Simulation summary

DFT-r2SCAN run on CoNi4Al3 (space group Cmmm, #65) finished: average DOS within approximately ±0.4 eV of the Fermi level = 0.609 states/eV per atom
DFT-r2SCAN run on Ag3Sn (space group P6_3/mmc, #194), (10-10) face, 10.3 Å film finished: surface energy γ = 0.71 J m⁻²
DFT (LDA) run on InCu3Ga4O8 (space group Pmm2), neutral In-on-Ga antisite (site 1 of 2), 32-atom cell, from the pure elements (remark: doubtful: it includes the strain energy of another functional's geometry) finished: E_form = 1.48 eV
TM run on Nb3GaC2 (space group P6_3/mmc, #194), Sc_Nb (3-fold site), 1 in 24 (remark: doubtful: it includes the strain energy of another functional's geometry) finished: substitutional energy = -0.16 eV
AM05 run on Hg3ZnSe2Te2 (space group R3m), (11-20) surface, 6.6 Å film (remark: doubtful: it includes the strain energy of another functional's geometry) finished: surface energy γ = 0.18 J m⁻²
DFT-PBEsol run on Hf3Zr3FeBi2 (space group P31m, #157) finished: average DOS within approximately ±0.4 eV of the Fermi level = 0.912 states/eV per atom
DFT-r2SCAN run on PdNiGeSi (space group Pmn2_1, #31), (100) face, 6.7 Å film finished: avg. NN distance rNN = 2.315 Å, film thickness t from the outermost nuclear positions = 5.029 Å, shortest interatomic distance d_min = 2.198 Å
DFT-HSE06 run on L12 titanium trialuminide (space group Pm-3m, #221), (111) face, 6.8 Å film finished: average DOS within approximately ±0.2 eV of the Fermi level = 0.407 states/eV per atom
DFT-HSE06 run on SrPdAu4 (space group P-6m2), neutral Au vacancy (6-fold site), 36-atom cell (remark: doubtful) finished: average DOS within approximately ±0.4 eV of the Fermi level = 0.198 states/eV per atom
r2SCAN+SOC run on Sc2Zr2N3 (space group C2/m, #12), (001) face, 10.9 Å film finished: electron work function = 3.48 eV
DFT-PBEsol run on quadruple perovskite CaCu3Mn4O12 (space group Im-3), neutral Ca-on-Cu antisite, 40-atom cell, from the pure elements (remark: doubtful) finished: E_form = -4.13 eV
r2SCAN+SOC run on ZnSnSbBi (space group R3m, #160), (11-20) face, 6.8 Å film (remark: doubtful: it includes the strain energy of another functional's geometry) finished: surface energy γ = 0.42 J m⁻²
DFT-HSE06 run on ordered PbS0.75Te0.25 (space group Cm, #8), Sb_Pb (site 2 of 3), 25% Sb finished: computed largest energy gap near the Fermi level = 0.657 eV, computed E_LUMO − E_HOMO = 0.000 eV
OFR2 run on Mg2PdO4 (space group Cmmm, #65), Ir_Pd, 1 in 4 finished: net spin magnetization integrated over the cell = 0.999 μB, maximum spin magnetic moment on a single atom = 0.632 μB
DFT-r2SCAN run on TlHSnF6 (space group P1, #1) finished: computed largest energy gap near the Fermi level = 4.526 eV, computed E_LUMO − E_HOMO = 4.526 eV
DFT-r2SCAN run on Pb7S2Se2Te3 (space group P-1, #2), Pb_Se⁰, 28-atom cell finished: mean radial displacement of the defect's first coordination shell (positive outward) = 0.050 Å, largest host-atom relaxation distance = 0.259 Å
DFT (LDA) run on LaZnIn (space group P63mc), Mg substituting for Zn, 1 in 8 (remark: doubtful: it includes the strain energy of another functional's geometry) finished: substitutional energy = 0.35 eV
DFT-PBEsol run on Ti2PtAl3 (space group P63/mmc), (10-10) surface, 13.4 Å film finished: avg. NN distance rNN = 2.615 Å, film thickness t from the outermost nuclear positions = 12.21 Å, shortest interatomic distance d_min = 2.417 Å
rev-vdW-DF2 run on 3R-silver indium oxide finished: computed largest energy gap near the Fermi level = 0.251 eV, computed E_LUMO − E_HOMO = 0.251 eV; vs experimental value: band gap = 1.92 eV (α, delafossite)
DFT-r2SCAN run on Al3PAsSb (space group P3m1, #156), S_As (site 1 of 2), 1 in 8 (remark: doubtful) finished: computed largest energy gap near the Fermi level = 0.329 eV
DFT-r2SCAN run on LN-type zinc metatitanate, Ir_Ti, 1 in 8 finished: substitutional energy = 8.17 eV
HSE06+D3 run on InSiTe3 (space group C2/m, #12) finished: average interlayer distance d = 7.421 Å
BEEF-vdW run on NbRh2Al3, slab cut parallel to the (110) plane, about 8 Å thick (on the ordered crystal's own axes) finished: electron work function = 4.69 eV
r2SCAN+D3(BJ)-ATM run on KCuO2 (potassium cuprate(III)) (space group Cmcm, #63) finished: cell volume per atom = 16.9 Å³/atom; vs experimental value: volume = 17.33 Å³/atom (diffraction)
r2SCAN+D3(BJ) run on CuSe2Cl (space group P2_1/c, #14) finished: conduction-band effective mass = 0.79 m_0
DFT (LDA) run on ZrNb4Mn5 (space group P4/mmm, #123), (110) face, 6.5 Å film finished: net spin moment = 0.47 Bohr magnetons per atom
DFT-HSE06 run on Li3LaAs2 (space group P-3m1, #164), (10-10) face, 7.5 Å film finished: avg. NN distance rNN = 2.562 Å, film thickness t from the outermost nuclear positions = 6.367 Å, shortest interatomic distance d_min = 2.392 Å
DFT-r2SCAN run on Ti6MoCu (space group I4/mmm, #139), (100) face, 8.6 Å film finished: average DOS within approximately ±0.2 eV of the Fermi level = 0.871 states/eV per atom
DFT-r2SCAN run on Cu3VSe3S (space group R3m) finished: harmonic mean of the directional hole effective masses = 0.599 m_0, Cu3VSe4–Cu3VS4 mixing energy (P-43m endmembers as reference) = -1.62 meV atom⁻¹
PET-OMAD-S (machine-learned potential) run on CuGe2P3 (space group Cc), (010) surface, 11.3 Å film finished: surface energy γ = 0.85 J m⁻²
r2SCAN+rVV10+SOC run on BaAu4In6 (space group P-6m2), Pb substituting for In (11-fold site), 1 in 18 (remark: doubtful) finished: average DOS within approximately ±0.4 eV of the Fermi level = 0.366 states/eV per atom
DFT-r2SCAN run on V5GaGe2 (space group I4/mcm, #140), (101) face, 6.4 Å film finished: avg. NN distance rNN = 2.487 Å, film thickness t from the outermost nuclear positions = 5.045 Å, shortest interatomic distance d_min = 2.416 Å